Crystal & Symmetry & System & Theory & Remark & Result & experiment \\
\hline
Sr2GeAl7 & P-4m2 & - & mBEEF & - & near-Fermi-level density of states (DOS, window half-width ≈ 0.2 eV) 0.227 states/eV per atom & - \\
Ge3Si & P-4m2 & at 2 GPa & LAK & doubtful & average electron effective mass 0.14 m0 & - \\
In4PAs2Sb & R3m & - & DFT (LDA) & doubtful: it includes the strain energy of another functional's geometry & formation enthalpy -0.16 eV per atom & - \\
Cu2SnSb & R3m & - & r2SCAN+SOC & doubtful: it includes the strain energy of another functional's geometry & formation enthalpy 0.17 eV per atom & - \\
Ba4PbTe5 & I4/mmm & - & DFT-r2SCAN & - & formation enthalpy -1.78 eV per atom & - \\
ZrPdNiGe & F-43m & - & DFT-HSE06 & without LO-TO splitting & ω_max(Γ) 191 cm⁻¹ & - \\
LiCu3TiTe4 & P-43m & +4.5% biaxial strain parallel to (111) & PET-MAD-S 1.6 (machine-learned potential) & - & min. optical phonon freq. at Γ (imag. as negative) 56.16 cm⁻¹ & - \\
Sc2GeTe & R-3m & - & DFT-PBEsol & - & θ_D from elastic constants 327.5 K & - \\
CaMg2Au2 & I4/mmm & - & MACE-MPA-0 (machine-learned potential) & - & Voigt–Reuss–Hill shear modulus 13.99 GPa; Hill Young's modulus E_H 38.32 GPa; elastic stiffness coefficient c11 54.22 GPa; elastic stiffness coefficient c12 44.46 GPa; elastic stiffness coefficient c13 40.43 GPa; elastic stiffness coefficient c33 89.48 GPa & - \\
zinc-blende CdS & F-43m & +1% biaxial strain in the (110) plane & Stillinger-Weber (force field) & - & average volume per atom 25.2 A^3/atom & unstrained CdS (F-43m): volume = 24.81 Å³/atom (diffraction) \\
YCu3As2 & P-3m1 & - & DFT-HSE06 & - & formation enthalpy -0.65 eV per atom & - \\
K2RbOBr & P4/mmm & - & DFT-HSE06 & - & calculated band-gap energy 1.81 eV & - \\
Ba3Ca & Cmmm & - & PET-OMat-S (machine-learned potential) & without LO-TO splitting & ω_max(Γ) 114 cm⁻¹ & - \\
TaCo2Al & Fm-3m & -1.5% biaxial strain in the (001) plane & TASK & - & net spin moment 0.50 μB per atom & unstrained TaCo2Al (Fm-3m): saturation moment per atom = 0.375 μB \\
RbTaF6 & Fm-3m & +2% strain applied along the [111] axis & DFT-r2SCAN & - & strain energy E_s 0.093 meV atom⁻¹; longitudinal stress in uniaxial tension (+) or compression (−) 0.059 GPa & - \\
RbSrMgIn & F-43m & - & DFT-PBEsol & - & K_0 17 GPa & - \\
MgCr2O5 & Cmcm & - & DFT-r2SCAN & - & near-Fermi-level density of states (DOS, window half-width ≈ 0.4 eV) 0.265 states/eV per atom; spin polarization near the Fermi level 100 %; largest local spin magnetic moment μ_spin 1.686 μB & - \\
FrAgCu2Se2 & C2/m & - & DFT-PBEsol & doubtful & average electron effective mass 0.37 m0 & - \\
CsRb2TeF & P4/mmm & - & DFT-r2SCAN & - & formation enthalpy -1.91 eV per atom & - \\
AlRh6Si4 & P-6m2 & - & DFT-PBEsol & - & intrinsic resistivity at 300 K 44.5 μΩ·cm & - \\
SrCaMg2 & C2/m & - & HISS+SOC & - & calculated band-gap energy 0.00 eV & - \\
Sc2InAlN4 & P2/m & under uniaxial strain of +3.6% in the [100] direction, other dimensions fixed & DFT-HSE06 & - & calculated band-gap energy 2.49 eV & - \\
Lu4InGaN6 & P2/m & - & rev-vdW-DF2 & doubtful: it includes the strain energy of another functional's geometry & formation enthalpy -1.33 eV per atom & - \\
TiTaZn4 & P4/mmm & using the TiVZn4 cell parameters & DFT-r2SCAN & - & average nearest-neighbor distance ⟨d_NN⟩ 2.631 Å; average distance from the Ta site to its 12 nearest neighbors 2.770 Å & - \\